Simulation summary

In3 Ni3 Sb2 (#25) | DFT-PBE | mean atomic volume 21 A^3/atom
MnFePd2 (I-4m2) | DFT-PBEsol (remark: not the ground state) | mean atomic volume 14 A^3/atom
ordered Cd0.5Zn0.5Se (#160) | optB88-vdW | mean atomic volume 27 A^3/atom
Al2 Ni1 Ru1 (#123), -2% (110) biaxial strain | PET-MAD-S 1.6 (machine-learned potential) | mean atomic volume 12 A^3/atom
Ge5 Si6 Sn1 (#8) | DFT-PBE | mean atomic volume 23 A^3/atom
Hg1 In1 S1 Se1 (#187) | PBE+D3(BJ) | mean atomic volume 27 A^3/atom
Cs3 Cu1 O1 (#194) | PBE+D3(BJ) | mean atomic volume 37 A^3/atom
Au1 Na1 O4 Sc2 (#12) | MACE-MPA-0 (machine-learned potential) | mean atomic volume 14 A^3/atom
Co1 Ni3 Si8 (#12) | CHGNet 0.3.0 (machine-learned potential) | mean atomic volume 13 A^3/atom
Al1 N4 Sc2 Y1 (#8), -1.5% (100) biaxial strain | DFT-r2SCAN | mean atomic volume 11 A^3/atom
Ge4 La3 Mn4 Y1 (#99) | DFT-PBE | mean atomic volume 22 A^3/atom
O6 Sn1 Sr2 Zr1 (#225) | DFT-r2SCAN | mean atomic volume 14 A^3/atom
Ge6 S3 Se1 Te2 (#12) | DFT-r2SCAN | mean atomic volume 23 A^3/atom
Zn2Al5 (C2/m), +3% biaxial strain in the (001) plane | DFT-r2SCAN | mean atomic volume 16 A^3/atom
moschelite (HgI) (#139) | r²SCAN+D3(BJ) | mean atomic volume 36 A^3/atom; vs observed: volume = 35.39 Å³/atom (diffraction)
Se5 Te1 (#5), -1.5% (010) biaxial strain | SevenNet-l3i5+D3(BJ) (machine-learned potential) | mean atomic volume 26 A^3/atom
ordered Au3Sn0.5Ge0.5 (#25) | PET-OMAD-S (machine-learned potential) | mean atomic volume 18 A^3/atom
orthorhombic tridymite (SiO2) (C2221), -1% uniaxial strain along [010] | PET-OMat-S (machine-learned potential) | mean atomic volume 16 A^3/atom; vs observed: unstrained SiO2 (C2221): volume = 15.08 Å³/atom (diffraction)
Al1 Ga1 O3 (#161), external pressure of 5 GPa | MACE-MPA-0 (machine-learned potential) | mean atomic volume 9 A^3/atom
Cu1 O1 (#131) | AM05+U | mean atomic volume 10 A^3/atom; vs observed: Cu1 O1 (C2/c): volume = 10.13 Å³/atom (diffraction)
Sn3 Zr5 (#193) | DFT-PBEsol | mean atomic volume 22 A^3/atom
Co3 Ge1 Si2 Ti3 (#174), -1% (0001) biaxial strain | DFT-PBE | mean atomic volume 13 A^3/atom
Ge1 Mo1 Si5 W2 (#107) | DFT-PBE | mean atomic volume 14 A^3/atom
Ag1 Cu1 In1 (#107), uniaxial strain ε = +1% along [001] | DFT-r2SCAN | mean atomic volume 17 A^3/atom
ordered RuGe0.5Si0.5 (#4) | DFT-PBE | mean atomic volume 14 A^3/atom
Pb1 S1 Sn1 Te1 (#11) | DFT-PBEsol | mean atomic volume 28 A^3/atom
pyrophanite (MnTiO3) (#148), uniaxial strain ε = +2% along [0001] | MACE-MPA-0 (machine-learned potential) | mean atomic volume 12 A^3/atom; vs observed: unstrained MnTiO3 (R-3): volume = 10.89 Å³/atom (diffraction)
Al1 As1 Ga2 Li2 (#156) | PET-OMAD-S (machine-learned potential) | mean atomic volume 18 A^3/atom
Ag1 Co1 Ni1 (#156), uniaxial strain ε = -1.5% along [0001] | EAM (force field) | mean atomic volume 13 A^3/atom
Cr2 Sb1 Te1 (#187), +1.2% (0001) biaxial strain | SevenNet-0 (machine-learned potential) | mean atomic volume 22 A^3/atom
Cd3 S2 Sn1 Te2 (#123) | PET-OMat-S (machine-learned potential) | mean atomic volume 26 A^3/atom
Cu1 Ga1 O6 Sn2 (#146) | SevenNet-0 (machine-learned potential) | mean atomic volume 12 A^3/atom